Formula	Symmetry	Case	Theory	Remark	Result	measured
monoclinic ordered GaP0.25As0.75	Pc	+3% biaxial strain in (010), no Poisson relaxation	DFT (PBEsol)	-	mean distance to the closest neighbouring atom 2.444 Å; shortest As nearest-neighbour distance 2.468 Å; longest As bond length in the first coordination shell 2.522 Å	-
ScLuAl2O6	R3	-	MACE-MPA-0 (machine-learned potential)	-	second-order elastic constant C44 95.54 GPa; Poisson's ratio (Hill) 0.294; longitudinal wave velocity of the polycrystalline aggregate 7.303 km/s; aggregate shear-wave velocity VS 3.942 km/s; ΘD (elastic) 595.8 K	-
orthorhombic Ag11CuSn4	Pmm2	biaxially strained by -1.2% in the (001) plane	DFT (PBE)	doubtful	ΔE vs. the undeformed cell 1.930 meV atom⁻¹	-
RbNi4In2	I4/mcm	-	DFT (PBE)	-	largest on-site spin moment 0.000 Bohr magnetons	-
L12 MnPt3	-	-	DFT (PBEsol)	-	crystal density 18.32 g/cm3; mean distance to the closest neighbouring atom 2.738 Å; unit-cell edge length a 3.872 Å; average distance from the Mn site to its 12 nearest neighbors 2.738 Å	a = 3.897 Å (diffraction)
tetragonal Ba2TiSnO6	P4/mmm	biaxially strained by +1% in the (001) plane	DFT (PBEsol)	-	unit-cell edge length a 4.108 Å; lattice parameter c 8.046 Å; crystal density 6.570 g/cm3; mean distance to the closest neighbouring atom 2.174 Å; shortest Ti nearest-neighbour distance 1.935 Å; longest Ti bond length in the first coordination shell 2.054 Å	-
RbCuAlN2	P-4m2	-1% biaxial strain in the (001) plane	DFT (PBE)	-	total magnetic moment per atom 0.13 Bohr magnetons per atom	-
orthorhombic BST50 (BaSrTi2O6)	Amm2	-	DFT (PBEsol)	-	longest O bond length in the first coordination shell 2.073 Å	-
MgCd2ZnTe4	P3m1	-	DFT (PBE)	-	computed bandgap energy 0.96 eV	-
Ta2NbCN2	P-6m2	-	PET-OMat-S (machine-learned potential)	-	cell volume per atom 11.2 A^3/atom	-
rhombohedral ordered Hf0.5Ti0.5C	R-3m	biaxially strained by -0.75% in the (0001) plane	PET-OMat-S (machine-learned potential)	-	cell volume per atom 11.3 A^3/atom	-
tetragonal Ti2NbRu3	P4/mmm	-	PET-OMAD-S (machine-learned potential)	-	GH 86.65 GPa; Hill-averaged Young's modulus 229.4 GPa; second-order elastic constant C11 343.1 GPa; second-order elastic constant C12 124.0 GPa; second-order elastic constant C13 171.4 GPa; second-order elastic constant C33 339.1 GPa	-
Pt7Li	Fm-3m	-	PET-OMat-S (machine-learned potential)	-	ΔHf -0.26 eV atom⁻¹	-
tetragonal diindium pentatelluride (In2Te5)	I4/m	-	DFT (PBEsol)	doubtful	mean clamped-ion dielectric constant 16.22; directionally averaged long-wavelength refractive index 4.028	-
NaLiNb2O6	R3	-	rSCAN	-	computed smallest direct gap 3.590 eV	-
trigonal In3Al3N5P	P3m1	biaxially strained by +0.8% in the (0001) plane	r2SCAN meta-GGA	-	cell volume per atom 14.3 A^3/atom	-
cubic BiSi3	Im-3m	-	WC	doubtful	⟨vF⟩ 8.972 10⁵ m/s	-
monoclinic In2GaPAs2	Cm	-	DFT (PBEsol)	-	cell volume per atom 25.3 A^3/atom	-
KSbO3	R-3	-	DFT (PBEsol)	-	crystal density 4.483 g/cm3; mean distance to the closest neighbouring atom 2.125 Å; unit-cell edge length a 5.419 Å; lattice parameter c 18.25 Å; average distance from the K site to its 6 nearest neighbors 2.728 Å	a = 5.361, c = 18.211 Å (diffraction)
SnGeTe2	R-3m	-	DFT (PBEsol)	-	cell volume per atom 28.3 A^3/atom	-
Ta4Si3Ge	Pmmm	-	PET-OMat-S (machine-learned potential)	-	frequency of the lowest Γ-point optical mode (negative values denote imaginary frequencies) -97.78 cm-1	-
orthorhombic Ag2CoSi2O6	Fdd2	-	PBE+U	-	unit-cell edge length a 7.773 Å; b 21.65 Å; lattice parameter c 7.374 Å	-
WZ indium arsenide	-	-	DFT (PBEsol)	without LO-TO splitting	highest phonon wavenumber at q = 0 (without LO–TO splitting) 213 cm-1	InAs (P63mc): highest zone-centre phonon = 217.2 cm⁻¹ (nanostructure, 78 K, Raman scattering)
hexagonal CuMgS2	P-6m2	-	DFT-LDA	-	near-Fermi-level density of states (DOS, window half-width ≈ 0.4 eV) 0.522 states/eV per atom; largest on-site spin moment 0.000 Bohr magnetons	-